Computed values

Compound & Symmetry & Case & expt. & Method & Remark & Result \\
\hline
Lu₃GaO & Pm-3m & - & - & r2SCAN & - & enthalpy of formation -1.44 eV atom⁻¹ \\
Pt₃Cu₂Zn₃ & Immm & - & - & r2SCAN & - & atomic volume 13.6 Å^3/atom \\
ordered Mg₀.₂₅Zn₀.₇₅S₀.₅Te₀.₂₅Se₀.₂₅ & Pm & - & - & LAK & - & calculated energy gap 1.97 eV \\
ZnGaNO & Pca2₁ & -1.5% [100] uniaxial strain & - & r2SCAN & - & CBM effective mass 0.19 m_0 \\
K₂TlPO₄ & Imm2 & biaxial ε∥ = +1.5%, (001) plane & - & DD-RSH-CAM & - & calculated energy gap 6.81 eV \\
ordered SnCdSe₀.₅Te₁.₅ & R-3m & - & - & PBEsol & - & enthalpy of formation -0.31 eV atom⁻¹ \\
LaGa₂ & P6/mmm & -3.6% biaxial strain in (11-20), no Poisson relaxation & - & r2SCAN & - & density of states within about 0.2 eV of the Fermi energy 0.462 states/eV per atom; mean Fermi velocity ⟨vF⟩ 5.107 10⁵ m/s; elastic strain energy 38.62 meV atom⁻¹; mean biaxial stress (tension positive) -7.664 GPa \\
V₈Ta & I4/mmm & - & - & r2SCAN & - & density of states within about 0.2 eV of the Fermi energy 1.549 states/eV per atom \\
antifluorite K₂O & Fm-3m & - & - & r2SCAN+D4 & - & calculated energy gap 2.28 eV \\
Rb₂CaMgSb₂ & P-4m2 & +1% [001] uniaxial strain & - & WC & - & calculated direct band gap 1.151 eV \\
Zn₃SeTe₂ & C222 & biaxial ε∥ = +0.75%, (001) plane & - & PBEsol & - & calculated direct band gap 0.266 eV \\
XeF₃ & P2₁/c & - & - & vdW-DF-cx & doubtful: it includes the strain energy of another functional's geometry & enthalpy of formation -0.71 eV atom⁻¹ \\
Ca2Ta2Ni11Pd & I4/mmm & - & - & PBEsol & - & atomic volume 12.9 Å^3/atom \\
TlPbIBr₂ & Cmc2₁ & - & - & revTPSS & doubtful: it includes the strain energy of another functional's geometry & enthalpy of formation -0.88 eV atom⁻¹ \\
CaYCo & Cmcm & no spin & - & PBEsol & - & atomic volume 25.8 Å^3/atom \\
AgAlS₂ & P3m1 & +1% [11-20] uniaxial strain & unstrained AgAlS2 (I-42d): band gap 3.13 eV (single crystal, room-temperature gap) & WC & - & calculated energy gap 1.67 eV \\
ordered GaSe₀.₅S₀.₅ & P2₁/m & - & - & r2SCAN & - & CBM effective mass 0.19 m_0 \\
V₃PdCu & I4mm & biaxial ε∥ = +1.5%, (001) plane & - & PBEsol & - & density of states within about 0.2 eV of the Fermi energy 0.873 states/eV per atom; elastic strain energy 4.118 meV atom⁻¹; mean biaxial stress (tension positive) 3.535 GPa \\
γ-TiAl & P4/mmm & +1.5% uniaxial strain along [110] & - & LDA & - & atomic volume 15.4 Å^3/atom \\
Au₉Li & Pmmm & - & - & r2SCAN & - & minimum optical phonon frequency ω_min at the Γ point (imaginary modes negative) 21.41 1/cm \\
Ru₇Ga₃ & C2/m & - & - & HSE06 & - & enthalpy of formation -0.09 eV atom⁻¹ \\
LiGaSnSe4 & Aem2 & - & - & PBEsol & - & CBM effective mass 0.15 m_0 \\
FeCoMnNi & P2/m & - & - & SevenNet-l3i5 (machine-learned potential) & not the ground state; without LO-TO splitting & top zone-centre optical mode 309 1/cm \\
IrRh₃Pt₁₂ & Imm2 & in the unit cell of IrRh₃Al₁₂ & - & PBEsol & - & density of states within about 0.4 eV of the Fermi energy 1.468 states/eV per atom \\